DFT results

KSr₃Zn₂ (P4mm, No. 99) was studied in PBEsol, where its volume equals 37.4 Å³/atom. Ti2Te3 (R-3m) was studied in r²SCAN+rVV10, where its density of states within about 0.2 eV of the Fermi level equals 0.773 states/eV per atom, its spin polarisation near the Fermi level equals 92.69 % and its largest spin moment on one atom equals 0.975 μB. MgYCu₂ (P4/mmm, No. 123) was studied in PBEsol, where its energy of formation equals -0.11 eV/atom. Ta₄AlSi (I422, No. 97) was studied in rev-vdW-DF2, where its volume equals 16.6 Å³/atom. ordered Ga₀.₅Al₀.₅N (P4/mmm, No. 123) was studied in PBEsol+D3(BJ), where its volume equals 8.7 Å³/atom. Within PET-OMat-S (machine-learned potential), ordered Rb₂Se₀.₅Te₀.₅ (R3̄m, No. 166) is found to have an energy of formation of -1.03 eV/atom. Within r2SCAN, VPd₂Au (P4/mmm, No. 123) (uniaxially strained by +0.75% along [100]) is found to have a lowest optical phonon at the zone centre (negative if imaginary) of 70.51 cm⁻¹. Within PBEsol, TaVMo₂ (Cmmm, No. 65) is found to have a density of states within about 0.2 eV of the Fermi level of 0.753 states/eV per atom, a mean Fermi velocity of 5.400 10⁵ m/s, a shear modulus (Hill average) of 90.09 GPa, a Young's modulus (Hill average) of 240.4 GPa, a Drude plasma energy (mean over directions) of 7.148 eV and a resistivity times mean free path, ρλ (mean over directions) of 6.837 10⁻¹⁶ Ω m². Within TPSS, ordered Sc₀.₅In₀.₂₅Al₀.₂₅N (Cmmm, No. 65) is found to have a calculated smallest direct gap of 0.974 eV. Within rSCAN, RhPd (R3̄m, No. 166) is found to have a calculated band gap of 0.00 eV. Within vdW-DF-cx, face-centered cubic Ir (uniaxially strained by +0.8% along [110]) is found to have a density of states within about 0.2 eV of the Fermi level of 0.934 states/eV per atom, a mean Fermi velocity of 7.745 10⁵ m/s, a Drude plasma energy (mean over directions) of 10.57 eV, a resistivity times mean free path, ρλ (mean over directions) of 3.699 10⁻¹⁶ Ω m², an energy relative to the unstrained cell of 1.636 meV/atom and a uniaxial stress, positive in tension of 4.707 GPa. Measurements on Ir (Fm-3m) find a product of resistivity and mean free path of 3.8 10⁻¹⁶ Ω m² (film, 295 K, by Fuchs' model, Fuchs-Sondheimer fit of resistivity against thickness). Within r2SCAN, ordered Cd₀.₅Mg₀.₅S (Pmn2₁, No. 31) (uniaxially strained by +1.2% along [001]) (remark: without LO-TO splitting) is found to have a top optical phonon of 351 cm-1. Within HSE06, Ca₅Sb₂OTe (P4/mmm, No. 123) is found to have a mean electron mass of 0.25 m_e. Within r2SCAN, Sr₂Bi₂O₇ (Imma, No. 74) (under biaxial strain of +1% in the (010) plane) is found to have a volume of 15.3 Å³/atom. Within PBEsol+DMFT, NbTaSnSe₆ (P3m1, No. 156) is found to have a largest lasting moment of a d shell in the paramagnet of 0.223 μB, a largest instantaneous moment of a d shell of 1.717 μB and a mass enhancement of the quasiparticles of 1.101. Within TM, Ni2CuAl (P4/mmm) is found to have a volume of 11.1 Å³/atom.